Computed values

PET-OMat-S+D3(BJ) (machine-learned potential) gives WMoS4 (P-6m2) (+2% biaxial strain in the (0001) plane) a lowest Γ-point phonon frequency excluding acoustic modes (imaginary reported as negative) of 25.51 cm^-1. GGA-PBE gives NiPtCo (#44) (biaxial ε∥ = +1%, (001) plane) a near-Fermi-level density of states (DOS, window half-width ≈ 0.2 eV) of 0.986 states/eV per atom, an average Fermi velocity of 3.164 10⁵ m/s, a spin polarisation near the Fermi level of -64.79 %, a highest spin moment of any atom of 1.982 μ_B, an E_strain of 2.348 meV/atom and an average in-plane stress (σxx + σyy)/2 (tensile > 0) of 3.538 GPa. PET-MAD-S 1.6 (machine-learned potential) gives AsTe2I (#51) a Voigt–Reuss–Hill shear modulus of 11.43 GPa, a polycrystalline Young's modulus (Hill) of 29.97 GPa, a VRH Poisson's ratio of 0.311, a longitudinal wave velocity of the polycrystalline aggregate of 2.715 km s⁻¹, a speed of sound (shear waves, polycrystal) of 1.423 km s⁻¹ and a Debye temperature derived from elastic moduli of 146.8 K. GGA-PBEsol gives Al2Ga2Ca (#44) an atomic volume of 20.3 A^3/atom. When Al2Ga2Ca (I4/mmm) is measured, the volume is 20.16 Å³/atom (diffraction). GGA-PBEsol predicts that Sn2Ge5Pb (P3m1) has an atomic volume of 27.6 A^3/atom. r²SCAN gives CoFeMn (#107) (applied [100]–[001] shear of +3.38%) a near-Fermi-level density of states (DOS, window half-width ≈ 0.2 eV) of 0.760 states/eV per atom, an average Fermi velocity of 3.553 10⁵ m/s, a spin polarisation near the Fermi level of -38.89 % and a highest spin moment of any atom of 3.050 μ_B. MACE-MPA-0 (machine-learned potential) gives hexagonal Ta5Si3 (P63/mcm) a formation energy of -0.52 eV atom⁻¹. Experiment gives Ta5Si3 (I4/mcm) a formation enthalpy of -335 kJ/mol (298 K). PBE+U gives MnCaCsF6 (#74) a net spin moment of 0.00 μ_B/atom. PBE+D3(BJ) gives HfSSe (#12) (remark: without LO-TO splitting) a highest phonon wavenumber at q = 0 (without LO–TO splitting) of 309 cm^-1. GLLB-SC gives ordered Sn0.5Ge0.5Se (#31) a hole effective mass (harmonic mean over directions) of 0.256 mₑ. GGA-PBEsol gives AuCo3 (#221) a lowest Γ-point phonon frequency excluding acoustic modes (imaginary reported as negative) of 98.65 cm^-1. r²SCAN+D3(BJ) gives Al2B4N5P (#156) an electron effective mass of 0.23 mₑ. MACE-MPA-0+D3(BJ) (machine-learned potential) gives TaLaMg2O6 (#12) a bulk modulus K of 127 GPa. HSE06@PBE predicts that TaAsO5 (#62) has a theoretical Eg of 4.93 eV. MACE-MPA-0+D3(BJ) (machine-learned potential) predicts that ordered HfS0.5Se1.5 (#156) (biaxial ε∥ = +1%, (0001) plane) (remark: without LO-TO splitting) has a highest phonon wavenumber at q = 0 (without LO–TO splitting) of 295 cm^-1. GGA-PBE gives BiInCu (#107) a near-Fermi-level density of states (DOS, window half-width ≈ 0.2 eV) of 0.419 states/eV per atom.